Formula; Space group; Theory; Result; measured
Ba2Ca2Au3; C2/m; r2SCAN; "mean Bader basin volume (Ba) 31.1 Å³; mean Bader basin volume (Ca) 17.2 Å³; mean Bader basin volume (Au) 46.8 Å³"; -
Sr5Cr2N6; C2/c; r2SCAN; "electrons per atom (filled shells, Cr 3d) 4.4; band centre from the valence band top (filled shells, Cr 3d) -3.55 eV; electrons per atom (filled shells, N 2p) 4.5; band centre from the valence band top (filled shells, N 2p) -3.61 eV"; -
Sr4PdPt3; Pmm2; r2SCAN; "states at the Fermi level per eV per atom of its element (Sr 4d) 0.10; states at the Fermi level per eV per atom of its element (Pd 4d) 0.080; states at the Fermi level per eV per atom of its element (Pt 5d) 0.10"; -
Ta2CrFe; Cmcm; r2SCAN; net moment 0.30 μB per atom; -
ZnIn2Se4; P-42m; r2SCAN+rVV10; volume 26.8 Å³ per atom; ZnIn2Se4 (I-4): volume = 26.60 Å³/atom (diffraction)
HfTaNiSi2; C2/m; r2SCAN; "shear modulus 110 GPa; Young's modulus 280 GPa; Poisson ratio 0.27; density 10.7 g/cm³; hydrostatic bulk modulus 202 GPa; universal anisotropy index 0.25"; -
CaRhSi2; Pnma; r2SCAN; "nearest neighbours (Rh–Si) 2.34 Å; nearest neighbours (Ca–Si) 3.02 Å"; -
KCeIn2Br6; R3; HSE06; sizes of the largest moments within atomic spheres (Ce) 0.99 μB; -
Mg2GaTaN4; Pmn21; r2SCAN; "energy above hull 62 meV/atom; cohesive energy 5.27 eV/atom; density 5.84 g/cm³; formation energy with spin-orbit coupling -1.093 eV/atom"; -
LaIrGe; P63/mmc; r2SCAN; "colour CIELAB (L*) 74; colour CIELAB (a*) 4; colour CIELAB (b*) -2; colour CIELAB (C*) 5"; -
Pt2MnSi; Cmcm; r2SCAN; bulk modulus 185 GPa; -
NaScSnBr6; P-31c; r2SCAN+rVV10; "mean Bader charge (Na) 0.87 e; mean Bader charge (Sc) 1.92 e; mean Bader charge (Sn) 1.26 e; mean Bader charge (Br) -0.68 e"; -